First-principles data

Within MACE-MPA-0+D3(BJ) (machine-learned potential), Cd$_3$KLiO$_4$ (space group Cm) (remark: without LO-TO splitting) is found to have a highest-frequency Γ mode without LO–TO splitting of 498 cm-1.
Within HSE06, NaO$_2$Yb (space group R$\bar{3}$m) (remark: 4f levels left out) is found to have a calculated minimum vertical band gap of 5.881 eV. As measured, it has a band gap of 4.5 eV (optical absorption).
AuHf$_2$Ni$_2$ (space group P4/mbm) (-2% isotropic strain within the (100) plane) was studied in r2SCAN, where its c lattice constant equals 3.202 angstrom, its mass density equals 14.40 g/cm³, its mean NN distance equals 2.546 angstrom, its d$_{min}$(Au–first shell) equals 2.704 angstrom, its longest Au bond length in the first coordination shell equals 3.202 angstrom and its out-of-plane strain normal to (100) equals 1.817 %.
Within PBEsol, S$_3$SeSnV (space group Ima2) is found to have a frequency of the lowest Γ-point optical mode (negative values denote imaginary frequencies) of 21.61 cm-1.
Within PBEsol, ordered Mo$_{0.5}$W$_{0.5}$C (space group P$\bar{6}$m2) is found to have an atomic volume of 10.2 Å³ per atom.
As$_3$Co$_4$Eu (space group P4/mmm) was studied in PBEsol, where its electronic density of states near the Fermi level (within about 0.2 eV) equals 0.675 states/eV per atom, its degree of spin polarisation around E$_F$ equals 19.74 % and its highest spin moment of any atom equals 6.732 Bohr magnetons.
Within MACE-MPA-0 (machine-learned potential), GeMg$_2$SiSr$_2$ (space group Pmc2$_1$) is found to have a frequency of the lowest Γ-point optical mode (negative values denote imaginary frequencies) of 78.41 cm-1.
Within PBEsol, lithium nitride (space group P6/mmm) (-1% isotropic strain within the (0001) plane) is found to have a calculated energy band gap of 1.09 eV. In the lab, unstrained Li3N (P6/mmm) shows a band gap of 2.2 eV (300 K).
bismuth nickelate (space group R3c) (-1% strain applied along the [0001] axis) was studied in r2SCAN, where its a-axis length equals 5.444 angstrom, its c lattice constant equals 13.10 angstrom, its mass density equals 9.356 g/cm³, its mean NN distance equals 2.020 angstrom, its d$_{min}$(Ni–first shell) equals 1.937 angstrom and its longest Ni bond length in the first coordination shell equals 1.955 angstrom.
Within SCAN0, C16H12N8S2 (space group P-1) is found to have a calculated minimum vertical band gap of 3.771 eV.
Within LDA, Cd$_5$Se$_5$TeZn (space group Pmm2) is found to have an atomic volume of 27.5 Å³ per atom.
Within r2SCAN, chromium diboride (space group R$\bar{3}$m) is found to have an atomic volume of 7.8 Å³ per atom. In experiments on CrB2 (P6/mmm), the volume is 7.82 Å³/atom (diffraction).
Within r2SCAN, BaHLiO (space group P4/nmm) is found to have an atomic volume of 14.5 Å³ per atom.
Within MACE-MPA-0 (machine-learned potential), AgInMg$_5$ (space group P4/mmm) is found to have a formation enthalpy of -0.10 eV/atom.
Within r2SCAN, Sr4Zr4O11 (space group Amm2) is found to have an a-axis length of 8.354 angstrom, a lattice parameter b of 8.164 angstrom, a c lattice constant of 8.201 angstrom, a mass density of 5.292 g/cm³ and a mean NN distance of 2.191 angstrom.
InLaSe$_2$ (space group R3m) was studied in vdW-DF, where its directional harmonic mean hole mass ⟨1/m$_h$*⟩⁻¹ equals 0.349 m0.